PBEsol gives Ca3CdO4 (Pm-3m) a vt (polycrystal) of 3.994 km s⁻¹ and a θD from elastic constants of 556.4 K.
AM05 gives lithium zinc phosphate (LiZnPO4) (No. 82) a wavenumber of the lowest-lying optical phonon at the Brillouin zone centre (negative if imaginary) of 161.7 1/cm.
HSE06+D3 gives 2H-tungsten diselenide (No. 194) (under +3% shear between [11-20] and [0001]) a calculated bandgap energy of 1.52 eV. Experiment gives unstrained WSe2 (2H, P63/mmc) a band gap of 1.2 eV.
HSE06 predicts that intermetallic BaSrLaCa3 (No. 139) has a longitudinal wave velocity of the polycrystalline aggregate of 3.143 km s⁻¹, a vt (polycrystal) of 1.806 km s⁻¹ and a θD from elastic constants of 163.9 K.
LDA gives PbSi7C2Ge6 (No. 44) (under uniaxial strain of -0.8% in the [001] direction) a calculated bandgap energy of 0.00 eV.
r2SCAN gives ordered PbZnSe1.5Te0.5 (No. 6) a wavenumber of the lowest-lying optical phonon at the Brillouin zone centre (negative if imaginary) of 32.75 1/cm.
PET-OMat-S (machine-learned potential) gives ordered Cs0.5Rb1.5PdTe2 (No. 5) a Voigt–Reuss–Hill shear modulus of 8.09 GPa, a Young's modulus E in the Hill approximation of 21.51 GPa, a maximum zone-centre phonon frequency ω_max of the modelled cell of 187.7 1/cm, an energy relative to the composition-weighted average of Cs2PdTe2 and Rb2PdTe2 in their Immm forms of 2.877 meV/atom, a Poisson's ratio νH in the Hill approximation of 0.329 and a longitudinal wave velocity of the polycrystalline aggregate of 2.531 km s⁻¹.
PBEsol predicts that K2PtO2 (Cmc21) (remark: doubtful) has a hole conductivity effective mass (directional harmonic mean) of 2.114 m_0.
LDA predicts that ordered Ga0.75Al0.25As0.5Sb0.5 (No. 156) (remark: doubtful: it includes the strain energy of another functional's geometry) has a formation enthalpy of -0.21 eV/atom.
r2SCAN predicts that BiPO4 (Cmcm) (at 6 GPa) has a maximum first-shell bond length around oxygen of 1.540 angstrom and a volumetric strain of -5.836 %.
HSE06 gives intermetallic HfPtGa (No. 187) a density of states within about 0.4 eV of the Fermi energy of 0.502 states/eV per atom and a maximum zone-centre phonon frequency ω_max of the modelled cell of 244.2 1/cm.
PBEsol+DMFT predicts that Ti2Te (titanium telluride) (No. 139) has a largest paramagnetic-state d-shell local moment at long times of 0.170 μB, a maximum short-time (τ = 0) d-shell moment of 1.694 μB and a quasiparticle mass renormalization of 1.236.